Simulation summary

1. LiVSe$_2$ [R3m, No. 160]: r2SCAN average volume per atom 17.0 A^3/atom
2. CoPtPd$_2$Si$_4$ [Pm, No. 6]: MACE-MPA-0 (machine-learned potential) G$_{VRH}$ 68.40 GPa, polycrystalline Young's modulus (Hill) 180.5 GPa, Poisson's ratio (Hill) 0.319, longitudinal sound speed in the polycrystalline material 5.504 km/s, polycrystalline transverse sound velocity 2.836 km/s, Debye temperature from elastic wave velocities 391.0 K
3. Ag$_2$ZnSiO$_4$ [Pc, No. 7], ε$_{biax}$ = +0.5% in the (010) plane: PBEsol average volume per atom 12.8 A^3/atom [expt.: unstrained Ag2ZnSiO4 (Pc): volume = 12.98 Å³/atom (diffraction)]
4. W$_3$MoO$_{12}$ [I4mm, No. 107], uniaxially strained by -1.2% along [100]: r2SCAN average volume per atom 14.0 A^3/atom